Computed values

When SnZnO2 (P3m1) is calculated with GGA-PBE, the formation energy is -1.1 eV per atom.
When B20 CoSi (P213) (+1% biaxial strain in the (001) plane, other dimensions held) is calculated with GGA-PBE, the lowest optical phonon at the zone centre (negative if imaginary) is 175.2 cm⁻¹.
When C2 O8 Pb1 Si1 (P3m1) is calculated with SevenNet-0 (machine-learned potential), the volume is 18 Å³ per atom.
We ran PET-MAD-S 1.6 (machine-learned potential) on Cu2O (Pn-3m) (+2.4% biaxial strain in the (110) plane) (remark: without LO-TO splitting) and found that its highest zone-center phonon frequency is 660 cm⁻¹. When unstrained Cu2O (cuprite, Pn-3m) is measured, the highest zone-centre phonon is 605 cm⁻¹ (single crystal, infrared reflectance with Kramers-Kronig transformation).